{"compound": "Tm2Ni3Si4", "space_group": "Cmce, no. 64", "method": "GGA-PBE", "remark": "4f levels left out", "computed E_CBM − E_VBM over the mesh k-points only (may exceed the true E_g, taken as 0 if below 0.1 eV) [eV]": 0.00}
{"compound": "BiRuO3", "space_group": "R3c, no. 161", "system": "under 5 GPa", "method": "WC", "computed energy band gap [eV]": 0.00}
{"compound": "Pb2AlNbO6", "space_group": "Pmm2, no. 25", "method": "WC", "computed energy band gap [eV]": 1.51}
{"compound": "MoNbTi2O8", "space_group": "C2/m, no. 12", "method": "r²SCAN", "remark": "doubtful", "cell volume per atom [A^3/atom]": 11.1}
{"compound": "Pb2Si4C5Ge", "space_group": "P3m1, no. 156", "method": "rev-vdW-DF2", "mean density of states in a window of roughly ±0.4 eV centred on E_F [states/eV per atom]": 0.145}
{"compound": "AlB2N3", "space_group": "Cmc21, no. 36", "system": "-0.8% biaxial strain parallel to (010)", "method": "r²SCAN", "E(ε) − E(0) [meV/atom]": 1.884, "average in-plane normal stress (+ tensile, − compressive) [GPa]": -4.737}
{"compound": "ordered Cd0.25Zn0.5Hg0.25Se0.5Te0.5", "space_group": "Cmm2, no. 35", "method": "SevenNet-0+D3(BJ) (machine-learned potential)", "lowest zone-center optical phonon frequency (negative if imaginary) [cm⁻¹]": 28.77}
{"compound": "LuPtSn2", "space_group": "P4/mmm, no. 123", "method": "GGA-PBE", "mean density of states in a window of roughly ±0.2 eV centred on E_F [states/eV per atom]": 0.465, "Fermi-surface average of v_F [10⁵ m/s]": 6.972}
{"compound": "InNa3Se2", "space_group": "Pmmm, no. 47", "method": "r²SCAN", "lattice parameter a [Å]": 4.130, "c [Å]": 8.430, "maximum distance from Se to its first-shell neighbors [Å]": 3.003}
{"compound": "BaMn2Sb2", "space_group": "I4/mmm, no. 139", "system": "uniaxial [110] strain of +2.4%", "method": "MACE-MPA-0 (machine-learned potential)", "remark": "not the ground state", "E(ε) − E(0) [meV/atom]": 1.836, "uniaxial stress σ (positive in tension) [GPa]": 0.919}
{"compound": "GaBP2", "space_group": "R3m, no. 160", "system": "-0.8% biaxial strain parallel to (0001)", "method": "GGA-PBE", "effective mass of electrons [mₑ]": 0.32}
{"compound": "Ag3AuCu2Sn2", "space_group": "Amm2, no. 38", "system": "under 20 GPa", "method": "GGA-PBE", "mean density of states in a window of roughly ±0.2 eV centred on E_F [states/eV per atom]": 0.246}
{"compound": "Fe2GaO4", "space_group": "Imma", "system": "+1% biaxial strain in the (100) plane", "method": "WC", "remark": "doubtful", "mean density of states in a window of roughly ±0.4 eV centred on E_F [states/eV per atom]": 0.503, "spin polarization P close to the Fermi level [%]": 1.95}
{"compound": "ScPO4 (scandium orthophosphate)", "space_group": "I-4, no. 82", "system": "+0.8% biaxial strain parallel to (001)", "method": "PET-OMAD-S (machine-learned potential)", "cell volume per atom [A^3/atom]": 21.8, "expt.": "unstrained ScPO4 (I41/amd): volume = 10.50 Å³/atom (diffraction)"}
{"compound": "B2PN", "system": "two-dimensional crystal, -0.8% uniaxial strain along the shortest lattice vector", "method": "PET-MAD-S 1.6 (machine-learned potential)", "E(ε) − E(0) [meV/atom]": 1.381, "σ_2D (uniaxial, tensile positive) [N/m]": -1.418}
{"compound": "VSnS4", "system": "two-dimensional crystal", "method": "GGA-PBEsol", "mean density of states in a window of roughly ±0.2 eV centred on E_F [states/eV per atom]": 0.427, "spin polarization P close to the Fermi level [%]": 51.08, "highest spin moment of any atom [μ_B]": 0.695}
{"compound": "NbVO4", "space_group": "I41md, no. 109", "method": "GGA-PBE", "mean density of states in a window of roughly ±0.4 eV centred on E_F [states/eV per atom]": 0.393, "spin polarization P close to the Fermi level [%]": 80.20, "highest spin moment of any atom [μ_B]": 1.619}
{"compound": "rutile GeO2", "space_group": "P42/mnm", "method": "PET-OMat-S (machine-learned potential)", "elastic stiffness c13 [GPa]": 145.9, "elastic stiffness c33 [GPa]": 490.1, "elastic stiffness c44 [GPa]": 133.8, "expt.": "C13 = 187.4 GPa (single crystal, ultrasonics), C33 = 599.4 GPa (rutile structure, 298 K), C44 = 161.5 GPa (single crystal, ultrasonics)"}
{"compound": "rock-salt CdS", "space_group": "Fm-3m", "method": "GGA-PBEsol", "bulk modulus [GPa]": 87, "expt.": "CdS (P63mc): bulk modulus = 62 GPa"}
{"compound": "Zn8Se7Te", "space_group": "R3m", "system": "+0.75% uniaxial strain along [0001]", "method": "GGA-PBEsol", "average transverse strain [%]": -0.182}
{"compound": "ordered HgS0.5Se0.25Te0.25", "space_group": "P3m1, no. 156", "system": "P3m1 configuration, 20% heteroatomic pairs", "method": "GGA-PBE", "cell volume per atom [A^3/atom]": 30.3}
{"compound": "Ba2TiSnO6", "space_group": "Amm2, no. 38", "system": "uniaxial [001] strain of +1%", "method": "r²SCAN", "cell volume per atom [A^3/atom]": 13.7}
{"compound": "ordered InTe0.5Se0.25S0.25", "space_group": "P3m1, no. 156", "system": "-3% biaxial strain parallel to (0001)", "method": "DFT-LDA", "effective mass of electrons [mₑ]": 0.06}
{"compound": "Zr3Se4Te2", "system": "sheet", "method": "PET-MAD-S 1.6 (machine-learned potential)", "remark": "doubtful: it includes the strain energy of another functional's geometry", "enthalpy of formation [eV atom⁻¹]": -1.40}
{"compound": "MgZn2O3", "space_group": "Cm", "system": "+2% uniaxial strain along [010]", "method": "revPBE", "effective mass of electrons [mₑ]": 0.23}
{"compound": "ordered In0.5Ga0.5FeO3", "space_group": "P-3m1, no. 164", "system": "+1.5% biaxial strain parallel to (10-10)", "method": "GGA-PBE", "highest spin moment of any atom [μ_B]": 3.598, "E(ε) − E(0) [meV/atom]": 2.704, "average in-plane normal stress (+ tensile, − compressive) [GPa]": 2.609}
{"compound": "Rb2PdF6", "space_group": "Fm-3m, no. 225", "method": "GGA-PBEsol", "remark": "doubtful", "harmonic average of the effective mass of holes over crystal directions [mₑ]": 7.032}
{"compound": "Fe3Co2Ni", "space_group": "Cmmm, no. 65", "method": "GGA-PBEsol", "lattice parameter a [Å]": 3.796, "unit-cell edge length b [Å]": 11.40, "c [Å]": 3.035, "density ρ [g/cm3]": 8.698, "mean NN distance [Å]": 2.420}
{"compound": "ordered Sn0.5Ge0.5O2", "space_group": "Cmmm, no. 65", "system": "+2% biaxial strain parallel to (001)", "method": "PBEsol+D3(BJ)", "E(ε) − E(0) [meV/atom]": 8.135, "average in-plane normal stress (+ tensile, − compressive) [GPa]": 5.694}
{"compound": "ordered Rb0.6Na0.4Br", "space_group": "I4/mmm, no. 139", "method": "GGA-PBE", "lattice parameter a [Å]": 4.773, "c [Å]": 33.13, "density ρ [g/cm3]": 3.088, "mean NN distance [Å]": 3.222, "minimum first-shell distance around Rb [Å]": 3.303, "maximum distance from Rb to its first-shell neighbors [Å]": 3.590}
{"compound": "In2AlN3", "space_group": "Cmc21", "system": "+3% biaxial strain in the (001) plane, other dimensions held", "method": "SevenNet-0 (machine-learned potential)", "E(ε) − E(0) [meV/atom]": 25.45, "average in-plane normal stress (+ tensile, − compressive) [GPa]": 9.006}
{"compound": "GeSiN2O", "space_group": "P21, no. 4", "system": "under biaxial strain of +2% in the (100) plane, other dimensions fixed", "method": "DFT-LDA", "computed energy band gap [eV]": 3.60}